First-principles data

[r2SCAN] Sn2GeSi5 in Cmm2: average electron effective mass = 0.32 m0
[r2SCAN] Si₃CO₈ in C2, No. 5: formation energy from the elements = -2.41 eV/atom
[PBEsol] WO₂ in Fm3̄m, No. 225, external pressure of 5 GPa: calculated band gap = 0.00 eV
[r2SCAN] anti-ThCr2Si2-type Gd₂BiO₂, +1% biaxial strain parallel to (001): mean atomic volume = 21.1 Å³ per atom
[r2SCAN] InPdCu₂Sn₈ in I4/mmm, No. 139: DOS near EF (about ±0.4 eV) = 0.442 states/eV per atom
[RS-DDH] ScGaN2 in P2/m, -2.4% biaxial strain in the (100) plane: calculated minimum direct energy gap = 2.331 eV
[HISS] NiSi2 in Fm-3m (remark: without LO-TO splitting): highest optical phonon frequency at Γ = 347 1/cm
[MACE-MPA-0 (machine-learned potential)] Ca2Pd3Zn in R-3m: C44 = 22.25 GPa, Poisson's ratio from the Hill-averaged bulk and shear moduli = 0.309, aggregate compressional wave velocity VP = 4.191 km s⁻¹, aggregate shear-wave velocity VS = 2.202 km s⁻¹, Debye characteristic temperature from elastic data = 273.4 K
[HSE06] Y₂C₃N₆ in C2/m, No. 12, -1.2% biaxial strain parallel to (001): mean atomic volume = 12.5 Å³ per atom
[PET-OMat-S (machine-learned potential)] AgInTe₂ in P4̄m2, No. 115: mean atomic volume = 35.0 Å³ per atom [experiment: AgInTe2 (I-42d): volume = 33.02 Å³/atom (diffraction)]
[r2SCAN-L] TaPt8 in I4/mmm: mean atomic volume = 15.8 Å³ per atom
[LDA] V₃Mo₃Al₂C₄ in P3m1, No. 156, using the Ta₃Mo₃Al₂C₄ cell parameters: DOS near EF (about ±0.4 eV) = 0.764 states/eV per atom
[rVV10] β-white P, external pressure of 0.5 GPa (remark: without LO-TO splitting): highest optical phonon frequency at Γ = 582 1/cm [experiment: P (orthorhombic A17 black phosphorus, Cmce) at ambient pressure: highest zone-centre phonon = 467 cm⁻¹ (Raman)]
[LDA] FrTl₂TaO₄ in I4̄2m, No. 121: harmonic average of the effective mass of holes over crystal directions = 0.666 m0
[PET-MAD-S 1.6 (machine-learned potential)] Al5AsSb4 in R3m: mean atomic volume = 28.2 Å³ per atom
[r2SCAN] K₂LiAs in R3m, No. 160: formation energy from the elements = -0.53 eV/atom
[MACE-MPA-0 (machine-learned potential)] In2Al2N3As in Cmm2 (remark: without LO-TO splitting): highest optical phonon frequency at Γ = 573 1/cm
[PBEsol] HfZr2S6 in C2/m: formation energy from the elements = -1.54 eV/atom
[PET-MAD-S 1.6 (machine-learned potential)] MgAgGaSe₃ in Cm, No. 8: lowest zone-center optical phonon frequency (negative if imaginary) = 39.60 1/cm
[rVV10] ZrNbV₄ in F4̄3m, No. 216, uniaxial [111] strain of -1%: DOS near EF (about ±0.2 eV) = 1.800 states/eV per atom
[r2SCAN] Y₂Co₂In in Immm, No. 71: total magnetic moment per atom = 0.39 μB/atom
[r2SCAN] Cu₃In₂AlO₆ in C2/m, No. 12: average electron effective mass = 0.54 m0
[LDA] HfZrCB in P4/mmm, No. 123: formation energy from the elements = -0.67 eV/atom
[r2SCAN] RbKBr₂F₂ in Cmcm, No. 63, +3% equibiaxial strain in (100), other strain components zero: lowest zone-center optical phonon frequency (negative if imaginary) = 27.89 1/cm, average high-frequency dielectric constant = 2.581, long-wavelength index of refraction (isotropic average) = 1.607
[r2SCAN] Cd₅OSe₄ in I4̄m2, No. 119: calculated density = 5.805 g/cm3, mean NN distance = 2.530 Å, cell length a = 4.251 Å, length of lattice vector c = 28.30 Å, average of the 4 shortest interatomic distances from the Se site = 2.644 Å
[HSE06] ordered Sn₀.₇₅Ge₀.₂₅ in C2/m, No. 12: DOS near EF (about ±0.4 eV) = 0.062 states/eV per atom
[SevenNet-0 (machine-learned potential)] WC-type ZrTe: mean atomic volume = 24.3 Å³ per atom [experiment: volume = 23.68 Å³/atom (diffraction)]
[HSE06] Al₅N₂P₃ in R3m, No. 160, using the Ga₅N₂P₃ cell parameters: calculated minimum direct energy gap = 0.796 eV
[WC] AlB₂N₃ in P3m1, No. 156: calculated minimum direct energy gap = 4.199 eV
[HISS] Sr4La2AlInO2 in I4/mmm, on the lattice of Ca4La2AlInO2: DOS near EF (about ±0.2 eV) = 0.121 states/eV per atom
[BEEF-vdW] NiSbTe in P3m1, No. 156: DOS near EF (about ±0.2 eV) = 0.413 states/eV per atom, mean magnitude of the group velocity on the Fermi surface = 7.162 10⁵ m/s
[PBE0-1/3] InGa3Te2S2 in P3m1, at 6 GPa: calculated minimum direct energy gap = 1.908 eV